Simulation summary

According to PET-OMAD-S (machine-learned potential), silicon carbide (SiC) (P-6m2, #187) (remark: without LO-TO splitting) has a highest-frequency Γ mode without LO–TO splitting of 916 cm-1. Experimentally, SiC (3-layer polytype, F-43m) has a highest zone-centre phonon of 795 cm⁻¹ (Raman).